Computed values

At the GGA-PBE level, a neutral Al-on-In antisite defect (Al<sub>In</sub>) in ordered Al<sub>0.75</sub>In<sub>0.25</sub>N (space group P-43m, No. 215) (32-atom cell) shows a mean outward displacement of first-shell atoms from the defect site of -0.198 Å and a largest host-atom relaxation distance of 0.198 Å. At the GGA-PBEsol level, C incorporated on the N sublattice (C<sub>N</sub>) (next to 4 Hf and 2 Ti) in ordered Hf<sub>0.5</sub>Ti<sub>0.5</sub>N (space group P4/mmm, No. 123) (under +2% of biaxial strain in the (001) plane, 1 in 16) shows a lattice parameter along the a axis of 3.158 Å, a c-axis length of 4.348 Å, an average distance from the dopant site to its 6 nearest neighbors of 2.196 Å and a relative change in volume per atom of 0.230 %. At the r²SCAN level, a neutral Sr vacancy in SrScIr4 (space group F-43m) (24-atom cell) shows a density of states N(E) averaged over approximately E<sub>F</sub> ± 0.4 eV of 0.677 states/eV per atom. At the GGA-PBEsol level, a neutral Ti-on-Hf antisite defect (Ti<sub>Hf</sub>) in VTiHfN<sub>3</sub> (space group P3m1, No. 156) (24-atom cell) shows a mean outward displacement of first-shell atoms from the defect site of -0.029 Å and a largest host-atom relaxation distance of 0.166 Å. At the r²SCAN level, a neutral Ga-site vacancy (V<sub>Ga</sub>) in Sc<sub>3</sub>GaO<sub>6</sub> (space group R-3, No. 148) (40-atom cell) shows a total spin moment m<sub>s</sub> of the cell of 3 μB and a maximum local spin moment of 0.385 μB. At the r²SCAN level, the indium monobismuthide(11-20) surface (space group P6<sub>3</sub>/mmc, No. 194) (6.5 Å film) (remark: doubtful: it includes the strain energy of another functional's geometry) shows a surface formation energy of 0.35 J/m^2. According to PET-OMat-S (machine-learned potential), a neutral Cu-on-Ge antisite defect (Cu<sub>Ge</sub>) (site 1 of 2) in AlCuGe<sub>2</sub>P<sub>4</sub> (space group I-4, No. 82) (32-atom cell, from the pure elements) has a formation energy E<sub>f</sub> of 1.02 eV. According to PET-OMat-S (machine-learned potential), the PdNi(11-20) surface (space group R-3m, No. 166) (5.3 Å film) has a surface formation energy of 1.77 J/m^2. According to PET-MAD-S 1.6 (machine-learned potential), the MoTa(010) surface (space group Cmmm, No. 65) (7.0 Å film) has a surface formation energy of 2.68 J/m^2. At the GGA-PBEsol level, N incorporated on the S sublattice (N<sub>S</sub>) in LaSO (space group Cmce, No. 64) (12.5% N) (remark: doubtful) shows a total spin moment m<sub>s</sub> of the cell of 1 μB. According to r²SCAN+rVV10, a two-dimensional crystal of ScGe<sub>2</sub>SbS<sub>5</sub> (space group P3m1, No. 156) (1 layer) has a cleavage energy of 0.36 J/m^2. According to r²SCAN, a neutral Cd-site vacancy (V<sub>Cd</sub>) (site 1 of 2) in ordered Mg<sub>0.4</sub>Cd<sub>0.4</sub>Zn<sub>0.2</sub>Te (space group Cm, No. 8) (30-atom cell) has a mean outward displacement of first-shell atoms from the defect site of -0.177 Å and a largest host-atom relaxation distance of 0.282 Å. According to r²SCAN, ordered Ta<sub>0.5</sub>Nb<sub>0.5</sub>C (space group R-3m, No. 166) has a lattice parameter along the a axis of 3.163 Å and a c-axis length of 15.52 Å. According to r²SCAN, a (10-10)-oriented surface of hexagonal CsTaTe3 (space group P63/mmc) (13.8 Å slab) has a density of states N(E) averaged over approximately E<sub>F</sub> ± 0.2 eV of 0.340 states/eV per atom. At the vdW-DF-cx level, the sodium metaantimonite(001) surface (space group C2/c, No. 15) (8.7 Å film) shows a calculated minimum direct band gap of 2.049 eV. At the GGA-PBEsol level, a neutral Mg vacancy (site 1 of 2) in Mg4GeSiO8 (space group P3m1) (28-atom cell) shows a total spin moment m<sub>s</sub> of the cell of 2 μB and a maximum local spin moment of 0.305 μB. At the GGA-PBEsol level, a two-dimensional crystal of BiSb<sub>5</sub>Se<sub>9</sub> shows an E<sub>vac</sub> − E<sub>CBM</sub> of 4.96 eV. At the r²SCAN level, a two-dimensional crystal of ordered Sn<sub>0.75</sub>Ge<sub>0.25</sub>Te<sub>0.25</sub>S<sub>0.75</sub>Se shows an E<sub>vac</sub> − E<sub>CBM</sub> of 5.48 eV. According to MACE-MPA-0 (machine-learned potential), In<sub>2</sub>Fe<sub>9</sub>GeC<sub>3</sub> (space group P-3m1, No. 164) has a volume of 11.4 Å³/atom. According to MACE-MPA-0 (machine-learned potential), a neutral P-on-Sb antisite in In3P2Sb (space group P3m1) (24-atom cell, from the pure elements) has a formation energy E<sub>f</sub> of -0.36 eV. According to GGA-PBE, a neutral Zn-site vacancy (V<sub>Zn</sub>) (site 2 of 3) in Zn<sub>5</sub>Cd (space group P-6m2, No. 187) (24-atom cell, Cd-rich) has a formation energy E<sub>f</sub> of 0.16 eV. At the GGA-PBEsol level, InGaAsBi (space group R3m, No. 160) (remark: without LO-TO splitting) shows a maximum zone-center phonon frequency (no LO-TO splitting) of 234 cm-1. At the GGA-PBEsol level, the MoW<sub>2</sub>Si<sub>6</sub>(001) surface (space group C222, No. 21) (6.6 Å film) shows a surface formation energy of 2.34 J/m^2. According to r²SCAN, the indium mononitride(110) surface (space group F-43m, No. 216) (12.5 Å film) has a calculated electronic band gap of 0.47 eV. When bulk InN (zincblende, F-43m) is measured, the band gap is 0.61 eV (direct). At the PBE+D4 level, Al incorporated on the Zn sublattice (Al<sub>Zn</sub>) (next to 4 S) in ordered Cd<sub>0.5</sub>Zn<sub>0.5</sub>S<sub>0.5</sub>Se<sub>0.5</sub> (space group R3m, No. 160) (1 in 8) shows a calculated largest gap near E<sub>F</sub> of 0.451 eV and a calculated E<sub>LUMO</sub> − E<sub>HOMO</sub> of 0.000 eV. When Cd0.5Zn0.5S0.5Se0.5 (wurtzite, P63mc) is measured, the band gap is 2.43 eV (film, 300 K, optical transmission). At the HSE06@PBE level, the cubic gallium monophosphide(110) surface (11.7 Å film) shows a calculated electronic band gap of 1.87 eV. As measured, bulk GaP (zinc blende, F-43m) has a band gap of 2.26 eV (indirect). At the GGA-PBEsol level, beta-elemental tin (space group I4<sub>1</sub>/amd, No. 141) shows a density of states N(E) averaged over approximately E<sub>F</sub> ± 0.4 eV of 0.502 states/eV per atom. At the GGA-PBEsol level, TaBaO<sub>3</sub> (space group Pm-3m, No. 221) shows a density of states N(E) averaged over approximately E<sub>F</sub> ± 0.4 eV of 0.226 states/eV per atom. At the GGA-PBEsol level, NbHf<sub>2</sub>CN<sub>2</sub> (space group I4mm, No. 107) shows a theoretical density of 11.97 g/cm3, an average distance from each atom to its closest neighbor of 2.217 Å and an average distance between Nb and its 6 nearest neighbours of 2.246 Å. At the BLYP level, a (10-10) film of MoP (about 14 Å thick) shows a density of states N(E) averaged over approximately E<sub>F</sub> ± 0.2 eV of 0.524 states/eV per atom. At the LAK level, Ga<sub>2</sub>Pt (space group I4/mmm, No. 139) (under -0.8% of biaxial strain in the (001) plane) shows a density of states N(E) averaged over approximately E<sub>F</sub> ± 0.4 eV of 0.361 states/eV per atom. According to HSE03, Sb incorporated on the Si sublattice (Sb<sub>Si</sub>) in β-trisilicon tetranitride (1 in 12) has a calculated largest gap near E<sub>F</sub> of 2.684 eV and a calculated E<sub>LUMO</sub> − E<sub>HOMO</sub> of 0.000 eV. As measured, undoped Si3N4 (amorphous) has a band gap of 5.0 eV (approximate value).